r²SCAN run on Al1 Cs2 F6 Rb1 in Fm-3m (remark: without LO-TO splitting) finished: top zone-centre optical mode = 562 cm-1
r²SCAN run on Ga1 H4 Rb1 in F-43m, -0.5% biaxial strain in the (111) plane (remark: without LO-TO splitting) finished: top zone-centre optical mode = 1870 cm-1
SevenNet-0 (machine-learned potential) run on Mn1 Si1 Zn1 in P4/nmm (remark: not the ground state; without LO-TO splitting) finished: top zone-centre optical mode = 357 cm-1
PBEsol run on Ir2 Ni1 in P-3m1 (remark: without LO-TO splitting) finished: top zone-centre optical mode = 268 cm-1
HSEsol run on Ca1 Nb2 O6 in C2/m (remark: without LO-TO splitting) finished: top zone-centre optical mode = 894 cm-1; vs measured: Ca1 Nb2 O6 (Pbcn): highest zone-centre phonon = 904 cm⁻¹ (powder, FT-Raman at room temperature)
HSE06 run on Br4 Hg1 In2 Pb1 in C2/m (remark: without LO-TO splitting) finished: top zone-centre optical mode = 123 cm-1
PBEsol run on Ga1 Li2 O4 V1 in I-4 (remark: without LO-TO splitting) finished: top zone-centre optical mode = 628 cm-1
BEEF-vdW run on Mo1 Pt1 S2 Se2 in P-6m2 (remark: doubtful: it relaxed to a cell whose proportions differ from the given one's by over 8%; without LO-TO splitting) finished: top zone-centre optical mode = 328 cm-1
SevenNet-0 (machine-learned potential) run on Ir4 Mg3 Nb1 in P4/mmm (remark: without LO-TO splitting) finished: top zone-centre optical mode = 327 cm-1
r²SCAN run on F2 O1 Se1 Y2 in R-3m (remark: without LO-TO splitting) finished: top zone-centre optical mode = 553 cm-1
PET-OMat-S (machine-learned potential) run on B4 Ni1 Ta1 in Cmmm (remark: without LO-TO splitting) finished: top zone-centre optical mode = 1046 cm-1
CHGNet 0.3.0+D3(BJ) (machine-learned potential) run on H3 I1 Si1 in Pmn2_1 (remark: without LO-TO splitting) finished: top zone-centre optical mode = 2404 cm-1
HSE06 run on Cu1 Ga2 Li1 Se4 in I-42m, +1% uniaxial strain along [100], other dimensions held (remark: without LO-TO splitting) finished: top zone-centre optical mode = 365 cm-1
r2SCAN+rVV10 run on Pt1 S1 Se5 Ti2 in P3m1, at 4 GPa (remark: without LO-TO splitting) finished: top zone-centre optical mode = 342 cm-1
PBEsol run on ordered Sn0.125Ge0.125Si0.75 in Pm, +2.25% shear strain between [100] and [001] (remark: without LO-TO splitting) finished: top zone-centre optical mode = 491 cm-1
r2SCAN+D3(BJ) run on Bi1 Br2 Sb1 Te2 in Pm, on the lattice of BiSbTe2I2 (remark: without LO-TO splitting) finished: top zone-centre optical mode = 173 cm-1
EAM (force field) run on NiAu7 in Fm-3m (remark: without LO-TO splitting) finished: top zone-centre optical mode = 137 cm-1
PBEsol run on Sc3RuPt2 in P4/mmm (remark: without LO-TO splitting) finished: top zone-centre optical mode = 323 cm-1
r²SCAN run on delafossite CuInO2 in R-3m, +3.6% shear strain between [11-20] and [1-100] (remark: without LO-TO splitting) finished: top zone-centre optical mode = 672 cm-1; vs measured: unstrained CuInO2 (3-layer polytype, R-3m): highest zone-centre phonon = 678 cm⁻¹ (powder, Raman)
rVV10 run on Br6 Cr1 Cu2 in R-3, on the lattice of Cu2MoBr6 (remark: without LO-TO splitting) finished: top zone-centre optical mode = 225 cm-1
PBEsol run on Pd1 Pt5 in Cmmm (remark: without LO-TO splitting) finished: top zone-centre optical mode = 206 cm-1
r²SCAN run on Al1 B2 P3 in P3m1 (remark: without LO-TO splitting) finished: top zone-centre optical mode = 762 cm-1
r2SCAN+D3(BJ) run on cinnabar (HgS) in P3221, +1.5% shear strain between [0001] and [1-100] (remark: without LO-TO splitting) finished: top zone-centre optical mode = 344 cm-1; vs measured: unstrained HgS (P3121): highest zone-centre phonon = 342 cm⁻¹ (Raman and infrared spectroscopy)
HSE06 run on O1 Zn1 in P3m1, -1.2% biaxial strain in the (0001) plane (remark: without LO-TO splitting) finished: top zone-centre optical mode = 583 cm-1; vs measured: O1 Zn1 (P63mc): highest zone-centre phonon = 552 cm⁻¹ (the silent B1 mode, at 10 K, by inelastic neutron scattering, on a single crystal)
LDA run on cubic ScF3 (remark: without LO-TO splitting) finished: top zone-centre optical mode = 488 cm-1; vs measured: highest zone-centre phonon = 520 cm⁻¹ (powder, infrared absorption band)
r²SCAN run on Ba2BiSbO6 in R-3, +1% biaxial strain in the (0001) plane (remark: without LO-TO splitting) finished: top zone-centre optical mode = 671 cm-1
r²SCAN run on Si1 Zn2 in Fm-3m, +2% biaxial strain in the (001) plane (remark: without LO-TO splitting) finished: top zone-centre optical mode = 235 cm-1
LDA run on Mn2AlGe in I4mm (remark: without LO-TO splitting) finished: top zone-centre optical mode = 443 cm-1
r²SCAN run on ordered InP0.5As0.25Sb0.25 in I-4 (remark: without LO-TO splitting) finished: top zone-centre optical mode = 312 cm-1
MACE-MPA-0 (machine-learned potential) run on Se3 Ti2 in R-3c (remark: without LO-TO splitting) finished: top zone-centre optical mode = 201 cm-1
PBEsol run on ordered ZnS0.8Te0.2 in P3m1 (remark: without LO-TO splitting) finished: top zone-centre optical mode = 338 cm-1
r²SCAN run on Ag2 Ba1 S2 Se1 Sr1 in Cm, at 2 GPa (remark: without LO-TO splitting) finished: top zone-centre optical mode = 266 cm-1